{"formula": "Co2 I1 P1", "sg": "P-6m2", "case": "same cell size and shape as Mn2PI", "xc": "r2SCAN", "magnetic moment [μB per atom]": 1.00}
{"formula": "Mn2 Na1 O6 Sc1", "sg": "I-42m", "xc": "r2SCAN", "remark": "not the ground state", "magnetic moment [μB per atom]": 0.60}
{"formula": "Co2 Mn1 Ni1", "sg": "P4/mmm", "xc": "LDA", "magnetic moment [μB per atom]": 0.81}
{"formula": "Fe1 O4 Ta1", "sg": "P21/c", "xc": "PBE", "magnetic moment [μB per atom]": 0.00}
{"formula": "Co1 Fe6 Mn1 Ni2", "sg": "P4mm", "xc": "rSCAN", "magnetic moment [μB per atom]": 2.22}
{"formula": "Li8 O6 V1", "sg": "R-3", "xc": "PBEsol", "magnetic moment [μB per atom]": 0.07}
{"formula": "MnFePdNi", "sg": "Pmmm", "xc": "PBEsol", "magnetic moment [μB per atom]": 1.86}
{"formula": "Co3 Fe2 Pt3", "sg": "P-4m2", "xc": "PBE", "magnetic moment [μB per atom]": 1.48}
{"formula": "alpha-Ce3Al", "xc": "r2SCAN", "magnetic moment [μB per atom]": 0.67}
{"formula": "Rb2KVF6", "sg": "Fm-3m", "xc": "PBE+U", "magnetic moment [μB per atom]": 0.20}
{"formula": "MgCo2O3", "sg": "P3m1", "xc": "PBEsol", "magnetic moment [μB per atom]": 0.96}
{"formula": "Cu1 Fe1", "sg": "P-6m2", "xc": "PBEsol", "magnetic moment [μB per atom]": 1.17, "measured": "Cu1 Fe1 (alloy, Fm-3m): saturation moment per atom = 1.162 μB (0 K, saturation magnetization)"}
{"formula": "Bi2 Fe1 O6 Sc1", "sg": "R3", "case": "under biaxial strain of +1% in the (0001) plane", "xc": "PBEsol+U", "magnetic moment [μB per atom]": 0.50}
{"formula": "Co3 Te4", "sg": "Fd-3m", "case": "under biaxial strain of +3% in the (001) plane", "xc": "PBE", "magnetic moment [μB per atom]": 0.00}
{"formula": "Mg1 Mn2 Se3", "sg": "Cmcm", "case": "under biaxial strain of +1.5% in the (001) plane", "xc": "PBEsol", "magnetic moment [μB per atom]": 0.00}
{"formula": "Cr2 Se1 Te1", "sg": "P4mm", "xc": "rev-vdW-DF2", "magnetic moment [μB per atom]": 0.16}
{"formula": "Mo3Fe3Ga2", "sg": "R-3m", "xc": "PBE", "magnetic moment [μB per atom]": 0.43}
{"formula": "CaCu5-type LaCo5", "case": "under biaxial strain of +1% in the (0001) plane", "xc": "PBEsol", "magnetic moment [μB per atom]": 1.17, "measured": "unstrained LaCo5 (P6/mmm): saturation moment per atom = 1.41 μB (4.2 K, magnetization)"}
{"formula": "Co2 Ni1 Pd1", "sg": "Pmmm", "xc": "r2SCAN+rVV10", "magnetic moment [μB per atom]": 1.25}
{"formula": "YMn2Sb2", "sg": "P-3m1", "case": "at 6 GPa", "xc": "PBE", "magnetic moment [μB per atom]": 0.00}
{"formula": "Cr1 Mn1 O4", "sg": "Cmmm", "case": "-0.75% axial strain in the [100] direction", "xc": "PBE", "magnetic moment [μB per atom]": 0.16, "measured": "unstrained Mn0.5Cr0.5O2 (alloy, orthorhombically distorted rutile, CaCl2 type, Pnnm): saturation moment per atom = 0.107 μB"}
{"formula": "Mn2Cu3", "sg": "C2/m", "case": "+3% biaxial strain in the (001) plane", "xc": "PW91", "magnetic moment [μB per atom]": 1.31}
{"formula": "Mn1 Te1", "sg": "Cmcm", "xc": "WC", "magnetic moment [μB per atom]": 0.00}
{"formula": "Mn5NiSnGe", "sg": "Amm2", "case": "-1.5% uniaxial strain along [001], other dimensions held", "xc": "PBE", "magnetic moment [μB per atom]": 1.09}
{"formula": "WCoAs", "sg": "P4/nmm", "case": "on the lattice of MnCoAs", "xc": "LDA", "magnetic moment [μB per atom]": 0.05}
{"formula": "Cd1 I1 Mn1 P1", "sg": "P3m1", "xc": "PBE", "magnetic moment [μB per atom]": 0.99}
{"formula": "B1 Fe1", "sg": "Pnma", "case": "-3% axial strain in the [100] direction", "xc": "PBE", "magnetic moment [μB per atom]": 0.54, "measured": "unstrained B1 Fe1 (B1 Fe1 type, Pnma): saturation moment per atom = 0.56 μB (bulk magnetic measurements)"}
{"formula": "Fe2 Re1 Si7", "sg": "Cmcm", "xc": "PBE", "magnetic moment [μB per atom]": 0.00}
{"formula": "Mn3 O1 Sn1", "sg": "P-4m2", "xc": "optB88-vdW", "magnetic moment [μB per atom]": 0.00}
{"formula": "CoZnO2", "sg": "P3m1", "case": "P3m1 order with 33% unlike pairs", "xc": "SCAN", "magnetic moment [μB per atom]": 0.75}
{"formula": "Ba3 Cr2 F2 O5", "sg": "I4/mmm", "xc": "PBE+U", "magnetic moment [μB per atom]": 0.00}
{"formula": "Br1 P1 Pb1 Ti1", "case": "two-dimensional structure", "xc": "PBE", "magnetic moment [μB per atom]": 0.13}